Computed values

Within GGA-PBEsol, HgTl2ClF in I-4m2 is found to have a calculated band gap of 1.51 eV.
monoclinic SiO$_{2}$ in P2$_{1}$/c, no. 14 ((100) in-plane biaxial strain of +1.5%) was studied in HSE, where its calculated smallest direct gap equals 7.421 eV. Experimentally, unstrained SiO2 (P42/mnm) has an optical gap of 8.75 eV (single crystal, 290 K, optical absorption threshold).
Within r²SCAN, half-Heusler CoZrSb is found to have a highest zone-centre vibration of the computed cell of 233.0 cm⁻¹.
Al5BN6 in P31m (+3% uniaxial strain along [0001], other dimensions held) was studied in DD-RSH-CAM, where its calculated smallest direct gap equals 6.484 eV.
trigonal MgPb$_{2}$S$_{3}$ in P-3m1, no. 164 was studied in PET-OMat-S (machine-learned potential), where its elastic constant C44 equals 41.50 GPa, its Poisson's ratio (Hill average) equals 0.280, its longitudinal speed of sound in a polycrystal equals 3.946 km/s, its transverse speed of sound in a polycrystal equals 2.182 km/s and its elastic Debye temperature equals 251.4 K.
Within r2SCAN+SOC, ScAu2Ga4 in R-3m is found to have a volume of 17.8 Å³ per atom.
tetragonal InB$_{3}$P$_{2}$Sb$_{2}$ in P-4m2, no. 115 was studied in AM05 (remark: doubtful: it includes the strain energy of another functional's geometry), where its energy of formation equals 0.23 eV per atom.
Within HISS, hexagonal NiTaP in P-6m2, no. 187 is found to have a density of states within about 0.2 eV of the Fermi level of 0.135 states/eV per atom.